Measurements on AlRh (Pm-3m) find a formation enthalpy of -212.7 kJ/mol (powder, direct synthesis calorimetry). Within MACE-MPA-0 (machine-learned potential), AlRh (space group C2/m) is found to have a formation energy of -0.9 eV atom⁻¹.

GeZrCSn (space group R3m, No. 160) was studied in rVV10, where its formation energy equals 0.2 eV atom⁻¹.

RuMoNb₂Ta₂N₆ (space group P6̄, No. 174) was studied in SevenNet-0 (machine-learned potential), where its formation energy equals -0.5 eV atom⁻¹.

Within LDA, GaInSe₂ (space group P3̄m1, No. 164) (remark: doubtful: it includes the strain energy of another functional's geometry) is found to have a formation energy of -0.5 eV atom⁻¹.

3R-calcium digermanide was studied in LDA (remark: doubtful: it includes the strain energy of another functional's geometry), where its formation energy equals -0.6 eV atom⁻¹.

Within LDA, Al₄MoTi (space group P2/c, No. 13) (remark: doubtful: it includes the strain energy of another functional's geometry) is found to have a formation energy of -0.2 eV atom⁻¹.

CSiO₄ (space group I4̄, No. 82) was studied in LDA (remark: doubtful: it includes the strain energy of another functional's geometry), where its formation energy equals -2.1 eV atom⁻¹.

In experiments on InS (Pnnm), the formation enthalpy is -33 kcal/mol (298 K). Within PET-OMAD-S (machine-learned potential), indium monosulfide (space group Fm3̄m, No. 225) (remark: doubtful: it includes the strain energy of another functional's geometry) is found to have a formation energy of -0.5 eV atom⁻¹.

MoNbO₄ (space group Cmmm, No. 65) was studied in PBE, where its formation energy equals -2.2 eV atom⁻¹.

Within LDA, PtIrSi₂ (space group Pmn2₁, No. 31) (remark: doubtful: it includes the strain energy of another functional's geometry) is found to have a formation energy of -0.7 eV atom⁻¹.

Within LDA, scheelite-type RbTcO4 (space group I41/a) is found to have a formation energy of -2.1 eV atom⁻¹.

Measurements on ZnS (sphalerite, F-43m) find a formation enthalpy of -206 kJ/mol (298 K). rock-salt ZnS (space group Fm-3m) was studied in r²SCAN, where its formation energy equals -0.7 eV atom⁻¹.